ordered KSnP0.5Sb0.5 [P3m1] by LDA -> mean atomic volume 30.8 A^3/atom
xenotime YPO4 [I41/amd] by PBEsol -> mean atomic volume 11.9 A^3/atom [lab value: volume = 11.94 Å³/atom (diffraction)]